First-principles data

## rhombohedral GeBi$_2$Te$_4$ (R3m), two-dimensional structure, 1-layer slab
rev-vdW-DF2 results
remark: doubtful
electron affinity (EA): 4.4 eV

## (001) orthorhombic GeTe surface (Pnma), thickness t = 8.5 Å
PBE results
electron affinity (EA): 4.0 eV
measured: GeTe (R3m): electron affinity = 4.2 eV (2e+20 carriers per cm³, from Al-Al2O3-GeTe junction, tunnelling)

## pyrite-type PtP2 (Pa-3), (001) surface, 11.4 Å film
HSE06@PBE results
remark: doubtful: the step to a band edge, which was taken from another method's bands, may not hold here
electron affinity (EA): 5.2 eV

## GaTe, sheet
revPBE+D3(BJ) results
electron affinity (EA): 3.5 eV

## ZnSb2O6 (P42/mnm), (100) surface, 4.7 Å film
PBEsol results
electron affinity (EA): 6.1 eV

## β-InSe (P6$_3$/mmc), two-dimensional structure, 3-layer-thick film
revTPSS results
electron affinity (EA): 4.6 eV
measured: InSe (layered, R3m): electron affinity = 4.45 eV (few layers)

## (110) zinc-blende AlAs surface, thickness t = 6.1 Å
PBEsol results
electron affinity (EA): 5.1 eV
measured: AlAs (F-43m): electron affinity = 3.5 eV (300 K)

## (010) monoclinic Sc$_3$InAlN$_5$ surface (Cm), thickness t = 6.7 Å
r2SCAN results
electron affinity (EA): 2.1 eV

## WSeTe, neutral Se on the Te site ($\mathrm{Se_{Te}}$) in a sheet, +1.2% in-plane biaxial strain, 36-atom supercell
LDA results
remark: doubtful
electron affinity (EA): 4.5 eV

## Ga3Al2Sb5 (Imm2), (100) surface, 4.3 Å film
PBEsol results
electron affinity (EA): 3.8 eV

## CrI$_2$Cl, two-dimensional structure
HSE06 results
electron affinity (EA): 4.8 eV

## CdHgS2 (P3m1), (11-20) surface, 8.3 Å film
HSE06@PBE results
electron affinity (EA): 4.3 eV

## (0001) rhombohedral InGaO$_3$ surface (R-3), thickness t = 4.7 Å
LDA results
electron affinity (EA): 4.2 eV

## rhombohedral Bi$_2$Se$_3$ (R-3m), two-dimensional structure, 2-layer-thick film
r2SCAN+D3(BJ) results
electron affinity (EA): 5.0 eV

## W$_3$SSe$_5$, two-dimensional structure
PBEsol results
remark: doubtful
electron affinity (EA): 3.6 eV

## monoclinic SnSSe (Cm), two-dimensional structure, 1-layer slab
LDA results
remark: doubtful
electron affinity (EA): 5.5 eV

## (11-20) trigonal AlBN$_2$ surface (P3m1), thickness t = 5.7 Å
WC results
electron affinity (EA): 2.7 eV

## (010) monoclinic Cd$_2$Hg$_3$ZnTe$_6$ surface (Cm), thickness t = 13.5 Å
WC results
electron affinity (EA): 3.9 eV

## SrAl2Si2 (P-3m1), (11-20) surface, 4.2 Å film
PBE results
electron affinity (EA): 3.1 eV

## rock-salt PbSe (Fm-3m), (110) surface, 13.2 Å film
PBE results
electron affinity (EA): 3.7 eV
measured: PbSe (Fm-3m): electron affinity = 4.2 eV

## (010) orthorhombic SnSi$_2$Ge$_3$ surface (Imm2), 18.2-Å-thick slab passivated with hydrogen
PBEsol results
electron affinity (EA): 3.7 eV

## (11-20) rhombohedral CdZn$_4$S$_3$Te$_2$ surface (R3m), thickness t = 6.2 Å
PBE results
electron affinity (EA): 3.8 eV

## (0001) β-Ge$_3$N$_4$ surface, thickness t = 4.6 Å
LDA results
electron affinity (EA): 5.8 eV

## (111) cubic BaCl$_2$ surface (Fm-3m), thickness t = 8.5 Å
PBEsol results
electron affinity (EA): 1.6 eV

## (110) antifluorite Li$_2$S surface (Fm-3m), thickness t = 10.1 Å
HSE06 results
electron affinity (EA): 1.7 eV

## InTe (R3m), sheet, 2 layers
HSE06@PBE results
electron affinity (EA): 3.8 eV

## (110) vacancy-ordered double perovskite Cs$_2$PtBr$_6$ surface (Fm-3m), thickness t = 7.5 Å
PBEsol results
electron affinity (EA): 4.8 eV

## (010) monoclinic ordered Ga$_{0.5}$Al$_{0.5}$N surface (Cm), thickness t = 7.9 Å
revPBE+D3 results
electron affinity (EA): 3.3 eV

## (001) ramsdellite MnO$_2$ surface (Pnma), thickness t = 7.0 Å
PW91 results
remark: not the ground state
electron affinity (EA): 5.9 eV
measured: MnO2 (β, P42/mnm): electron affinity = 5.29 eV (pyrolytic, high vacuum after heat treatment)

## (11-20) trigonal GeSiCSn surface (P3m1), thickness t = 7.5 Å
PBEsol results
electron affinity (EA): 4.5 eV

## (110) rock-salt AgCl surface (Fm-3m), thickness t = 9.6 Å
HSE06 results
electron affinity (EA): 4.0 eV
measured: AgCl (Fm-3m): electron affinity = 3 eV

## (100) orthorhombic ordered Si$_{0.5}$Ge$_{0.25}$Sn$_{0.25}$ surface (Pmma), 4.0-Å-thick slab passivated with hydrogen
PBE results
electron affinity (EA): 3.5 eV